Simulation summary

CuAgTe4O10 (space group P-1) | HLE16 | maximum local spin moment: 0.001 μ_B
ordered GeSe0.5Te0.5 (space group R3m) | r2SCAN+rVV10 | unit-cell parameter a: 3.941 Å | unit cell dimension c: 23.93 Å | crystal density: 5.446 g/cm^3 | avg. NN distance rNN: 2.680 Å
Pb2SeTe (space group C2/m) | HSE06 | unit-cell parameter a: 14.89 Å | lattice constant b: 4.484 Å | unit cell dimension c: 7.757 Å | crystal density: 8.085 g/cm^3 | avg. NN distance rNN: 3.137 Å | β (conventional cell): 99.93 °
Bi2CoO6 (space group P-31m) | r2SCAN+rVV10 | average DOS within approximately ±0.2 eV of the Fermi level: 0.266 states/eV per atom | DOS spin polarization near EF: -93.60 % | maximum local spin moment: 2.705 μ_B
VW2 (space group I4/mmm) | vdW-DF3-opt1 | cell volume per atom: 15 Å³ per atom
ScW4Zr (space group F-43m), (111) in-plane biaxial strain of -2.25% | HSE06 | calculated bandgap: 0.0 eV
SrCdSn2P4 (space group I-4) | HSE06 | calculated bandgap: 1.0 eV
La3CoSb (space group Pm-3m) | r²SCAN | average DOS within approximately ±0.2 eV of the Fermi level: 0.849 states/eV per atom
Br3H4NSn (space group R3) | PBEsol | cell volume per atom: 21 Å³ per atom
ordered AgIn0.5Ga0.5O2 (space group P-3m1) | MACE-MPA-0+D3(BJ) (machine-learned potential) | cell volume per atom: 14 Å³ per atom
BaN2Sr4Te2 (space group C2/m) | r²SCAN (remark: without LO-TO splitting) | highest phonon wavenumber at q = 0 (without LO–TO splitting): 444 cm^-1
As2Ga6P3Sb (space group P-4m2) | PBEsol (remark: without LO-TO splitting) | highest phonon wavenumber at q = 0 (without LO–TO splitting): 356 cm^-1
ordered Ta2Mo0.5W2.5 (space group P4/mmm) | AM05 (remark: doubtful: it includes the strain energy of another functional's geometry) | formation energy per atom: -0.1 eV per atom
monoclinic germanium arsenide (space group C2/m) | HSE06+D3(BJ) | calculated bandgap: 0.9 eV; vs expt.: band gap 0.8 eV (monoclinic layered, single crystal, 77 K, scanning tunnelling spectroscopy)
AgAl2Ru3Ti2 (space group P4/mmm) | HSE06 | calculated bandgap: 0.0 eV
MnS4Se2W2 (space group P3m1) | HSE12 (remark: not the ground state) | maximum local spin moment: 3.746 μ_B
zirconium molybdate (space group C2/m), sheared by +3.38% between the [100] and [010] axes | PET-OMat-S+D3(BJ) (machine-learned potential) (remark: without LO-TO splitting) | highest phonon wavenumber at q = 0 (without LO–TO splitting): 946 cm^-1
InRbSe (space group P21/m) | PBEsol | cell volume per atom: 33 Å³ per atom
Sr4Po3S (space group Pm-3m) | optB88-vdW | compression modulus: 34 GPa
ordered In0.5Ga0.25Al0.25N (space group P-42m), (001) in-plane biaxial strain of -1% | r²SCAN | out-of-plane strain normal to (001): 1.157 %
Na2PbSe2 (space group P-3m1) | PET-OMAD-S (machine-learned potential) | cell volume per atom: 27 Å³ per atom
BLaNRh (space group P4/nmm) | r²SCAN | formation energy per atom: -1.3 eV per atom
AlB2-type scandium diboride (space group P6/mmm), uniaxial strain ∥ [0001]: +3% | PBEsol | cell volume per atom: 10 Å³ per atom; vs expt.: unstrained ScB2 (P6/mmm): volume 10.08 Å³/atom (diffraction)
MgPb2S2Se (space group I4/mmm) | PBEsol (remark: doubtful) | mean high-frequency relative permittivity: 12.80 | directionally averaged long-wavelength refractive index: 3.578